DFT results

strontium tin oxide SrSnO3 (P4/mbm, tetragonal) by MACE-MPA-0 (machine-learned potential) -> cell volume per atom 13.7 Å³/atom [expt.: SrSnO3 (Pnma): volume = 13.07 Å³/atom (diffraction)]
lithium indium gallium selenide Li4In3GaSe8 (R3m, rhombohedral) by PBE -> cell volume per atom 26.3 Å³/atom
Fe2Zr2AsI (R3m, rhombohedral), sheared by +3.6% between the [1-100] and [0001] axes by PBE+U -> theoretical direct gap E_g,dir 0.661 eV
Ga3AlB2N6 (Cm) by r2SCAN -> shortest center-to-vertex distance in the Al coordination polyhedron 1.786 Å, first-shell Al bond distance (max.) 1.891 Å
alpha-quartz SiO2 (P3221), +2.4% biaxial strain in the (10-10) plane by PET-MAD-S 1.6 (machine-learned potential) -> cell volume per atom 13.2 Å³/atom [expt.: unstrained SiO2 (P3221): volume = 12.56 Å³/atom (298 K, diffraction)]
lanthanum titanium aluminum oxide La3Ti2AlO9 (P4/mmm, tetragonal) by MACE-MPA-0 (machine-learned potential) -> bulk modulus 202 GPa
intermetallic Li2PbSn (P4/mmm, tetragonal), -1.5% axial strain in the [110] direction by PBE -> avg. transverse strain ε_T 0.469 %
WSSe, nanosheet, uniaxial strain of +1% parallel to the shortest primitive vector by PBEsol -> ionization energy 5.39 eV
Be2Mn (P63/mmc) by PET-OMat-S (machine-learned potential) -> formation enthalpy -0.30 eV per atom
cadmium mercury sulfide Cd2HgS3 (I-4m2, tetragonal), under biaxial strain of -2% in the (001) plane by Stillinger-Weber (force field) -> E_strain 6.895 meV per atom, average in-plane stress (tensile positive) -2.263 GPa
yttrium aluminum nitride Y3AlN4 (P3m1, trigonal) by WC -> theoretical direct gap E_g,dir 2.070 eV
AgBaBi (P-6m2) by PET-MAD-S 1.6 (machine-learned potential) (remark: without LO-TO splitting) -> maximum zone-center phonon frequency (no LO-TO splitting) 134 cm⁻¹
ordered Ta0.5Nb0.5C (P-6m2, hexagonal), +2% axial strain in the [11-20] direction by PBE -> c 4.433 Å, density 9.361 g/cm³, mean nearest-neighbor separation 2.142 Å, shortest center-to-vertex distance in the Nb coordination polyhedron 2.143 Å, first-shell Nb bond distance (max.) 2.216 Å, avg. transverse strain ε_T -0.953 %
lithium tantalum niobium oxide Li2TaNbO6 (Fm-3m, cubic) by LAK -> m_e* 0.45 mₑ
indium gallium scandium nitride In4Ga3ScN8 (Pm, monoclinic) by GFN1-xTB (tight binding) -> bulk modulus 87 GPa
hafnium vanadium oxide HfV3O8 (Pm, monoclinic) by SCAN -> maximum spin magnetic moment on a single atom 1.119 μ_B
hafnium tungsten titanium oxide HfWTi2O8 (Pmm2, orthorhombic), +1.5% biaxial strain parallel to (001), zero out-of-plane strain by PET-MAD-S 1.6 (machine-learned potential) (remark: doubtful: it relaxed to a cell whose proportions differ from the given one's by over 8%) -> E_strain 3.035 meV per atom, average in-plane stress (tensile positive) 0.086 GPa
Ge2Sb2Te5 (P1, triclinic), P1 ordering, 44% unlike pairs by PBE -> density 5.924 g/cm³, mean nearest-neighbor separation 2.873 Å, a-axis lattice constant 7.483 Å, cell length b 7.590 Å, c 11.37 Å [expt.: Ge2Sb2Te5 (phase not stated): density = 6.15 g/cm³ (approximate)]
ordered Hg0.25Zn0.75S (Pm, monoclinic), under an applied pressure of 4.5 GPa by PET-MAD-S 1.6 (machine-learned potential) -> cell volume per atom 19.9 Å³/atom
Al2Sn2O7 (C2/m) by r2SCAN -> formation enthalpy -2.22 eV per atom
NbWSSe3 (P3m1), +3% biaxial strain in the (0001) plane by r2SCAN -> DOS near E_F (about ±0.2 eV) 0.500 states/eV per atom
GeO2 (Fm-3m) by rSCAN (remark: doubtful) -> DOS near E_F (about ±0.2 eV) 0.024 states/eV per atom
Ge4SSe3 (Cm) by rev-vdW-DF2 -> cell volume per atom 22.8 Å³/atom
niobium tungsten tin sulfide NbWSn2S8 (Cm, monoclinic), +2% axial strain in the [100] direction by PBE+D3(BJ) -> theoretical band gap 0.00 eV
scandium aluminum oxide ScAlO3 (C2/m, monoclinic), under biaxial strain of +1.5% in the (001) plane by LDA -> directionally averaged hole effective mass (harmonic mean) 2.138 mₑ
wurtzite MgSe by PBEsol (remark: without LO-TO splitting) -> maximum zone-center phonon frequency (no LO-TO splitting) 289 cm⁻¹
niobium nitride Nb5N6 (P6_3/mcm, hexagonal) by PBE -> a-axis lattice constant 5.225 Å, c 10.40 Å, density 7.407 g/cm³, mean nearest-neighbor separation 2.156 Å [expt.: a = 5.193, c = 10.38 Å (diffraction)]
LiScN2I2 (P21/c) by LAK -> DOS near E_F (about ±0.4 eV) 0.320 states/eV per atom
ZrNbCN (R3m) by PET-OMAD-S (machine-learned potential) -> formation enthalpy -1.25 eV per atom
gallium indium aluminum nitride Ga2InAl2N5 (R3m, rhombohedral), under biaxial strain of +1% in the (0001) plane by LDA -> theoretical band gap 1.61 eV
CdO (F-43m), +1.5% biaxial strain in the (001) plane, other dimensions held by PET-OMat-S (machine-learned potential) -> lowest zone-centre optic mode frequency (negative when imaginary) 290.9 cm⁻¹
GeCrTe3, nanosheet, strained +1% along both in-plane axes by r2SCAN -> ionization energy 5.33 eV